Task: estimate the PBEsol result for TiCoGe (space group P-62m).
Answer: volume per atom 13.3 Å^3/atom

Q: What does r²SCAN give for Y₄HfTi₂SnO₁₄ (space group C2/m)?
A: The me* is 1.73 m_e.

Task: estimate the r²SCAN result for a neutral Se-on-Cd antisite in Cd2SSe (space group P-4m2) (32-atom cell, from the pure elements).
Answer: formation energy E_f 3.25 eV

Q: What does PBE+D3(BJ) give for the (110) surface plane of HP3-silicon(IV) sulfide (5.7 Å slab)?
A: The calculated min. direct gap is 2.162 eV.

Task: estimate the PBE result for the (100) surface plane of TiSnO₄ (space group I-4m2) (3.9 Å slab).
Answer: calculated min. direct gap 3.197 eV

Task: estimate the MACE-MPA-0 (machine-learned potential) result for a neutral silicon antisite on the titanium site (Si_{Ti}) in TiSi₄C₅ (space group R3m) (supercell size: 40 atoms, reference: pure elements).
Answer: formation energy E_f 0.08 eV

Task: estimate the WC result for the (001) surface plane of NaCl-type barium monoselenide (13.1 Å slab).
Answer: calculated band gap Eg 1.87 eV
Experiment gives bulk BaSe (Fm-3m) a band gap of 3.58 eV.

Task: estimate the PBE result for the (010) surface plane of InGa₂Sb₃ (space group Imm2) (20.2 Å slab).
Answer: mean nearest-neighbour (NN) spacing 2.714 angstrom, slab thickness between the outermost nuclei 18.71 angstrom and shortest nearest-neighbor distance 2.668 angstrom

Q: What does PBEsol give for VTaC₂ (space group R-3m)?
A: The lattice constant a is 3.049 angstrom and the length of lattice vector c is 14.74 angstrom.

Q: What does PBE+D3(BJ) give for chlorine replacing tellurium (Cl_{Te}) in InNbSe₂Te₂ (space group P2/m) (1 out of 8)?
A: The energy of substitution is -1.10 eV.

Q: What does optB88-vdW give for the (100) surface plane of MoGeSi (space group Cmmm) (7.0 Å slab)?
A: The DOS near EF (about ±0.2 eV) is 0.727 states/eV per atom.

Task: estimate the SevenNet-l3i5 (machine-learned potential) result for Ni₂Pd₂Pt₂Si₃ (space group Amm2) (remark: doubtful: it relaxed to a cell whose proportions differ from the given one's by over 8%).
Answer: formation energy per atom -0.61 eV/atom

Task: estimate the HSE06@PBE result for a free-standing 2D crystal of MgGeSi₂O₆ (space group R3) (1 monolayer) (remark: doubtful).
Answer: E_vac − E_VBM 5.35 eV

Q: What does PBE give for the (100) surface of C54 TiGe2 (space group Fddd) (6.3 Å film)?
A: The E_vac − EF is 4.03 eV.

Q: What does PBE give for RuNiAl6 (space group P-6m2)?
A: The DOS near EF (about ±0.2 eV) is 0.344 states/eV per atom.

Task: estimate the MACE-MPA-0 (machine-learned potential) result for TiV₃Co₈Sn₄ (space group Pm-3m).
Answer: formation energy per atom -0.15 eV/atom

Task: estimate the revPBE result for a neutral tungsten antisite on the selenium site (W_{Se}) (site 2 of 3) in WMoSSe₃ (space group P3m1) (24-atom supercell).
Answer: calculated HOMO-LUMO gap 0.000 eV

Task: estimate the PBE result for Zr₃CN₂ (space group Immm).
Answer: volume per atom 12.5 Å^3/atom

Task: estimate the PBE+D3(BJ) result for Si₂CGe (space group Pmc2₁).
Answer: DOS near EF (about ±0.4 eV) 0.104 states/eV per atom

Task: estimate the PET-OMAD-S (machine-learned potential) result for gold replacing zinc (Au_{Zn}) in zinc tin diarsenide (space group P-4m2) (1 out of 8).
Answer: energy of substitution 0.96 eV

Q: What does HSE06@PBE give for Zr2Pt2GeSi (space group R3m)?
A: The calculated band gap Eg is 1.44 eV.

Task: estimate the PBEsol result for Si3Ge (space group P-4m2).
Answer: theoretical density 3.136 g/cm³, mean nearest-neighbour (NN) spacing 2.372 angstrom, average distance between Si and its 4 nearest neighbours 2.375 angstrom and average distance between Ge and its 4 nearest neighbours 2.398 angstrom

Q: What does PBEsol give for BiSbMnFeO₆ (space group R3) (remark: doubtful: the cell and its end members may not have kept one structure)?
A: The mixing energy relative to Bi₂MnFeO₆ and Sb₂MnFeO₆ in the R3 structure is -1.879 meV per atom.

Q: What does r2SCAN+rVV10 give for ScLa₂FeO₆ (space group R-3) (remark: not the ground state; doubtful)?
A: The me* is 2.11 m_e.